Calculated properties

Formula & Symmetry & System & lab value & Method & Remark & Result \\
\hline
ScIn3S6 & #146 & - & - & DFT-HSE06 & - & calculated band gap E_g 2.36 eV \\
SrAl2O4 (strontium aluminate) & #62 & - & SrAl2O4 (P21): band gap = 6.5 eV & DFT-HSE06 & - & calculated direct band gap 6.25 eV; bandgap calculated with spin–orbit coupling (SOC) 6.25 eV \\
MoRu3 & #194 & Ge in dilute solid solution & - & DFT-r2SCAN & - & dissolution energy of germanium -0.61 eV; ΔH_sol(Ge) at saturation -0.09 eV; Ge solute misfit volume ΔV 0.8 Å^3 \\
CaCr(PO4)2 & #12 & - & - & r2SCAN+U & the magnetic order is undecided & largest atom-resolved magnetic moment 1.79 Bohr magnetons; J_s 0.17 T; FM stabilisation energy against the most favourable competing order 0.0 meV per magnetic atom \\
ordered In0.5Al0.5N & #4 & - & - & DFT-r2SCAN & - & mean atomic volume 12.7 Å3/atom \\
La24YIn7O48 & #8 & - & - & r2SCANh & - & bandgap calculated with spin–orbit coupling (SOC) 4.14 eV; calculated density 6.32 g/cm^3; ΔE vs. competing phases 37 meV per atom \\
Zr2Pd & I4/mcm & - & Zr2Pd (amorphous): density = 7.85 g/cm³ (melt-spun metallic glass, nominal composition) & r2SCAN+rVV10 & - & calculated density 8.01 g/cm^3; atomisation energy per atom 5.94 eV per atom; electronic density of states at the Fermi level N(E_F) 1.029 per eV per atom \\
TaMo8 & #139 & - & - & RPBE & - & hydrogen adsorption energy calculated with the RPBE functional -0.711 eV; DFT-RPBE CO adsorption energy -1.53 eV; DFT-RPBE adsorption energy of atomic hydrogen minus that of CO 0.82 eV \\